Calculated properties

marcasite-type RuP$_{2}$ (Pnnm); HSE06; magnetic moment 0.00 μB/atom
cubic Y$_{3}$Ga$_{5}$O$_{12}$ (Ia$\bar{3}$d); r2SCAN; magnetic moment 0.00 μB/atom
Y5Sc4Ga4 (I4/m); r2SCAN (remark: the magnetic order is undecided); magnetic moment 0.01 μB/atom
monoclinic SrSeO$_{3}$ (P2$_{1}$/m); rev-vdW-DF2; magnetic moment 0.00 μB/atom
hexagonal Fe$_{3}$Pt (P6$_{3}$/mmc); r2SCAN; magnetic moment 2.36 μB/atom [expt.: Fe0.75Pt0.25 (Pm-3m): saturation moment per atom = 2.15 μB]
Ca3LaIn4 (R-3m); r2SCAN; magnetic moment 0.00 μB/atom
rhombohedral Bi$_{6}$TeO$_{12}$ (R$\bar{3}$); r2SCAN; magnetic moment 0.00 μB/atom
tetragonal AgSnTe$_{2}$ (P4/mmm); r²SCAN+rVV10; magnetic moment 0.00 μB/atom